Calculated properties

Hg₃TeS₂ (C2, monoclinic) by HSE => calculated E_g 1.71 eV
ordered Mg₀.₂₅Zn₀.₇₅Te (P4̄m2, tetragonal) by HSE => calculated E_g 2.45 eV; vs measured: Mg0.25Zn0.75Te (alloy, F-43m): band gap = 2.4 eV (UV-vis-NIR transmittance)
AgSnF6 (P-1) by HSE => calculated E_g 2.88 eV
Ba3ZnON2 (P4/mmm) by HSE => calculated E_g 1.25 eV
BaBi2O4 (C2/m) by DD-RSH-CAM with spin-orbit coupling => calculated E_g 5.25 eV
rhombohedral LaGaO3 (R-3c) by DD-r2SCANH with spin-orbit coupling => calculated E_g 6.42 eV; vs measured: LaGaO3 (orthorhombic perovskite, Pnma): band gap = 4.4 eV
In₇Ga₂₄AlO₄₈ (indium gallium aluminum oxide) (Cm, monoclinic) by B3LYP => calculated E_g 3.56 eV
Sn₈Ge₇WF₄₈ (Fmmm, orthorhombic) by r2SCAN0 => calculated E_g 3.52 eV
Ni4Nb2O9 (Pbcn) by r2SCAN+U+rVV10 => calculated E_g 2.84 eV
NbS (niobium sulfide) (Fm3̄m, cubic) by r²SCAN => calculated E_g 0.00 eV
CdZn₂O₃ (cadmium zinc oxide) (Cmc2₁, orthorhombic) by HSE => calculated E_g 1.87 eV
Ba₃Al₃N₅ (barium aluminum nitride) (P1̄, triclinic) by G0W0 with spin-orbit coupling => calculated E_g 3.04 eV